Computed values

crystal, symmetry, system, theory, result, lab value
AuIr4Te10, C2/m, nonmagnetic calculation, r²SCAN+rVV10, atomic volume 24.8 Å³ per atom, -
Bi2O11Ra6, P1, -, r2SCAN, atomic volume 19.8 Å³ per atom, -
CeRu2Sm2(11-1) slab, C2/c, -, r2SCAN, surface energy σ 1.01 J/m2, -
BaSc2Sn3, P6/mmm, -, r2SCAN, atomic volume 28.7 Å³ per atom, -
Mn3Co, P4/mmm, (100) surface, r2SCAN, surface energy σ 1.99 J/m2, -
Al2O5Zr, Pmmn, -, r2SCAN, crystal density 4.38 g/cm^3; decomposition energy ΔEd (compound minus competing phases) 110 meV per atom; cohesive energy 6.75 eV per atom, -
AuCuGe, I-4m2, -, r2SCAN, crystal density 10.55 g/cm^3; decomposition energy ΔEd (compound minus competing phases) 92 meV per atom; cohesive energy 3.68 eV per atom; D(EF) 0.21 per eV per atom, -
Ca5P3(100) slab, Cmcm, -, r²SCAN+rVV10, work function φ 2.95 eV, -
Fe2Ge, Pbcm, -, r²SCAN+rVV10, atomic volume 12.5 Å³ per atom, -
iron(III) oxide-hydroxide (FeO(OH)), R3m, -, r²SCAN+U+rVV10, compression modulus 106 GPa, FeO(OH) (Pnma): bulk modulus 111 GPa (compression to 24.5 GPa at room temperature)
SbSe3, P21/m, -, r²SCAN+rVV10, E_f -0.07 eV per atom, -
Au3O6Y, P-1, -, r2SCAN, total magnetic moment per atom 0.00 μB per atom, -
BiO4Pt3, Pm-3n, -, r2SCAN, compression modulus 203 GPa, -
Cr2GeTe3, P-6m2, -, r²SCAN+rVV10, total magnetic moment per atom 1.33 μB per atom, -
Ca3ScAlSb4, P41, -, r2SCAN, E_f -0.98 eV per atom, -
Mn3O4Sr(10-10) slab, P63mc, -, r²SCAN+U, surface energy σ 0.71 J/m2, -
iridium(IV) sulfide (IrS2), Fd-3m, -, r²SCAN+rVV10, total magnetic moment per atom 0.00 μB per atom, -
CuF6KNi, P4/nmm, -, r²SCAN+U, shear modulus of elasticity 46 GPa; modulus of elasticity 118 GPa, -
TiSe2, R-3m, -, r²SCAN+rVV10, E_f -1.29 eV per atom, -
InNi2Sb3, P1, -, r²SCAN+rVV10, total magnetic moment per atom 0.00 μB per atom, -
Er3Ni4Ge4, Immm, "(121) surface, no spin", r2SCAN, work function φ 3.92 eV, -
ZrFe2Cu, P-4m2, -, r2SCAN, calculated band gap 0.00 eV, -
FMoO5V, Pm, -, r²SCAN+rVV10, E_f -2.34 eV per atom, -
CuO6Pt2Sc, Pm, -, r2SCAN, atomic volume 11.2 Å³ per atom, -